Computed values

PaAl4 in Cmcm by r2SCAN => mass density 5.88 g/cm^3, formation energy ΔE_cp relative to the most competing phases 71 meV per atom, cohesive energy of the solid 4.30 eV/atom, electronic density of states at the Fermi level N(E_F) 0.87 per eV per atom
RaIr2Si2 in I4/mmm by r2SCAN => volume 21.7 Å3/atom
GaP (In knock-on, strain +2%) by VASP (LDA) => displacement threshold T_d 11.6 eV, Frenkel pair formation energy 5.77 eV, recombination barrier 0.243 eV, relaxation volume of the defect pair 0.0889 Å³
U3Fe2Si7 in Cmmm, (010) surface by r2SCAN => surface energy 1.68 J/m²
LiBa2CaBiI4 in Cmc21 by r2SCAN => volume 38.8 Å3/atom
ReOsSi3 in P-4c2, (100) surface plane by r2SCAN => surface energy 2.08 J/m²
Dy2CoGa8 in P4/mmm by r2SCAN => mass density 8.09 g/cm^3, formation energy ΔE_cp relative to the most competing phases 14 meV per atom, electronic density of states at the Fermi level N(E_F) 0.32 per eV per atom
C-doped Cu Σ5(210) grain boundary by VASP (PBEsol) => work per unit area to separate the interface into two free surfaces 2.80 J/m², energy change on solute segregation -0.655 eV per solute, segregation energy of the most weakly bound solute -0.655 eV, grain-boundary expansion e_GB 0.526 Å
ZnBe3Te4 in P3m1 by r2SCAN+rVV10 => net spin moment 0.00 Bohr magnetons per atom
AcAlN2 in P21/c, (100) surface by r2SCAN+rVV10 => valence band maximum below the vacuum level 3.01 eV
ThTeO4 in Pbcn by r2SCAN+D4 => calculated E_gap 3.39 eV
GaAs (dopant: Ge, doping level: 1.5×10¹⁴/cm³, strain: +0.6%) by effective-mass theory with HSE06 parameters and dopant level, in ionisation statistics => carrier freeze-out point 45.2 K
Al2TeSe in P2_1/m, (001) surface plane by r2SCAN+rVV10 => IE (semilocal DFT) 5.19 eV, electron affinity χ from a semilocal functional 3.69 eV
beta-GaO(OH) in Pmn21 by r2SCAN => calculated E_gap 4.07 eV; vs experimental value: GaO(OH) (α, Pnma): optical gap = 5.27 eV (direct allowed transition, sol-gel dip-coated film on quartz, UV-VIS absorption)
PuNiSi3 in P2/m by r2SCAN => mass density 7.80 g/cm^3, cohesive energy of the solid 4.97 eV/atom, electronic density of states at the Fermi level N(E_F) 0.588 per eV per atom
LaRhGe in Pnma by PBEsol => mass density 8.70 g/cm^3, electronic density of states at the Fermi level N(E_F) 0.52 per eV per atom
CsTh2N3 in P-3m1, (0001) surface by r2SCAN+rVV10 => vacuum work function 1.41 eV
tetragonal bismuth oxybromide, (001) surface plane by r2SCAN+rVV10 => IE (semilocal DFT) 7.20 eV, electron affinity χ from a semilocal functional 4.71 eV; vs experimental value: BiOBr (P4/nmm): ionisation energy = 5.94 eV (as-prepared powder, UPS)
Tb2ThAl6 in P6/mmm, H_i by r2SCAN (remark: 4f moments left out) => binding energy for single-H insertion 0.23 eV, effective volume of one added hydrogen atom 1.1 Å³, change in total magnetic moment of the cell on adding one H atom 0.00 μ_B
aluminum-doped 4H-SiC with a doping concentration of 10^18.8 cm⁻³, grown at 1950 °C, an anion share of 0.9 and a hydrogen pressure of 10^−1 bar by VASP (PBEsol) (remark: hydrogen from H2 or its compound with the anion, whichever gives it the lower chemical potential; in holes, at the solubility limit) => log10 of the doping limit in cm⁻³ 20.47
Mg4HgCl10 in R-3m by G0W0 with spin-orbit coupling => calculated E_gap 4.66 eV
Cs2CaHf11N16 in P-3m1, (0001) surface plane by r2SCAN => surface energy 0.23 J/m²
Ba2SbBr in R-3m by r2SCAN+rVV10 => mass density 4.76 g/cm^3, formation energy ΔE_cp relative to the most competing phases 29 meV per atom, cohesive energy of the solid 3.98 eV/atom
A15 Nb3Sb by r2SCAN => calculated E_gap 0.00 eV; vs experimental value: band gap = 0 eV (a metal, no gap)